DFT results

Task: estimate the MACE-MPA-0 (machine-learned potential) result for magnesium scandium gallium oxide (MgScGaO4) (#74).
Answer: bulk elastic modulus 155 GPa

Q: What does DFT-r2SCAN give for Mg2Cd2SeTe3 (#42)?
A: The volume is 33 Å3/atom.

Q: What does GLLB-SC give for ilmenite-type ZnGeO3 (R-3)?
A: The hole eff. mass (directional harmonic avg.) is 2.305 m₀.

Q: What does rev-vdW-DF2 give for SnGeSeTe (#31) ((010)-plane biaxial strain: -3%)?
A: The maximum distance from Sn to its first-shell neighbors is 2.862 Å and the ε_⊥ (normal to the (010) plane) is 1.593 %.

Task: estimate the DFT (LDA) result for wurtzite gallium(III) arsenide (#186).
Answer: calculated E_g (direct) 0.486 eV
Experimentally, GaAs (sphalerite, F-43m) has a band gap of 1.42 eV (298 K).

Q: What does DFT-PBEsol give for barium calcium niobium oxide (BaCaNb2O6) (#44)?
A: The ΔH_f is -2.9 eV/atom.

Q: What does DFT-PBEsol give for Ni2PtPd intermetallic (#12) ((001)-plane biaxial strain: -2%)?
A: The maximum distance from Pt to its first-shell neighbors is 2.690 Å and the ε_⊥ (normal to the (001) plane) is 2.193 %.

Q: What does MS2 give for fluorite-type silicon dioxide (remark: doubtful: it includes the strain energy of another functional's geometry)?
A: The ΔH_f is -1.7 eV/atom.
In the lab, SiO2 (alpha, P3121) shows a formation enthalpy of -910.94 kJ/mol (298 K).

Task: estimate the PET-OMat-S (machine-learned potential) result for iron nickel bromide (FeNiBr4) (#12) (remark: doubtful: it includes the strain energy of another functional's geometry).
Answer: ΔH_f -0.5 eV/atom

Q: What does DFT-r2SCAN give for IrMn intermetallic (#65) (remark: not the ground state)?
A: The calculated bandgap is 0.0 eV.

Q: What does HSE06@PBE give for gallium aluminum nitride (Ga2AlN3) (#36) (-2.4% (001) biaxial strain, out-of-plane dimension fixed)?
A: The calculated bandgap is 4.3 eV.
When Ga2AlN3 (alloy, P63mc) is measured, the band gap is 4.09 eV (film, photoluminescence peak).

Q: What does DFT (LDA) give for vanadium tungsten selenide (VWSe4) (#187) (same cell size and shape as TaWSe4)?
A: The average DOS within approximately ±0.2 eV of the Fermi level is 0.395 states/eV per atom, the spin polarization near the Fermi level is -25.72 % and the maximum local spin moment is 0.699 μB.

Q: What does DFT-r2SCAN give for lead iron niobium oxide (Pb2FeNbO6) (#25) (antiferromagnetic order between adjacent (001) planes)?
A: The maximum local spin moment is 4.066 μB.
When PbFe0.5Nb0.5O3 (alloy, rhombohedral perovskite, R3) is measured, the ordered moment is 2.55 μB (polycrystal, for Fe, 4.2 K, neutron diffraction).

Q: What does PET-OMat-S (machine-learned potential) give for Ta6AsP5 (#189) (uniaxially strained by +2% along [0001])?
A: The volume is 16 Å3/atom.

Task: estimate the revPBE+D3 result for NaInO2 (R-3m) (+2.4% biaxial strain in the (0001) plane, other dimensions held).
Answer: E(ε) − E(0) 10.83 meV per atom and mean biaxial stress (tension positive) 5.232 GPa

Task: estimate the DFT (LDA) result for B2 MgAu (under 5 GPa).
Answer: average DOS within approximately ±0.2 eV of the Fermi level 0.273 states/eV per atom and mean magnitude of the group velocity on the Fermi surface 13.57 10⁵ m/s

Task: estimate the DFT-HSE06 result for a 2D form of titanium(IV) sulfide (TiS2) (same cell size and shape as SnS2).
Answer: calculated E_g (direct) 1.502 eV

Task: estimate the DFT (LDA) result for RuNi (P4/mmm).
Answer: average DOS within approximately ±0.2 eV of the Fermi level 1.316 states/eV per atom and mean magnitude of the group velocity on the Fermi surface 3.877 10⁵ m/s

Task: estimate the DFT-PBE result for cubic barium tin oxide (#221) ((111)-plane biaxial strain: -1.5%).
Answer: calculated E_g (direct) 1.097 eV
In the lab, unstrained BaSnO3 (cubic perovskite, Pm-3m) shows a smallest direct gap of 3.1 eV (single crystal, optical transmission).

Q: What does DFT-PBE give for 4H-silicon carbide ((0001)-plane biaxial strain: +4.5%)?
A: The a-axis length is 3.233 Å, the c-axis lattice parameter is 10.05 Å, the calculated density is 2.927 g/cc, the mean distance to the closest neighbouring atom is 1.908 Å, the shortest Si–neighbor distance in the first coordination shell is 1.904 Å and the maximum distance from Si to its first-shell neighbors is 1.964 Å.
As measured, unstrained SiC (4-layer polytype, P63mc) has a density of 3.21 g/cm³ (ceramic, sintered, mixed 4H/6H, powder with 0.6 wt% O). As measured, unstrained SiC (4H, P63mc) has a = 3.08 Å (may contain about 1 at% Al, X-ray diffraction).

Q: What does PBE0 give for ordered AlAs0.5Sb0.5 (#160) ((11-20)-plane biaxial strain: +2%)?
A: The calculated bandgap is 1.4 eV.

Q: What does MACE-MPA-0 (machine-learned potential) give for kagome LuMn6Sn6 (P6/mmm) (-1% biaxial strain in the (0001) plane)?
A: The E(ε) − E(0) is 1.899 meV per atom and the mean biaxial stress (tension positive) is -1.714 GPa.

Q: What does MACE-MPA-0 (machine-learned potential) give for Mn6InGeC2 (P4/mmm)?
A: The C44 is 69.56 GPa.

Q: What does DFT (LDA) give for SbBiO4 (Cmcm) (on the lattice of ReBiO4)?
A: The calculated E_g (direct) is 2.575 eV.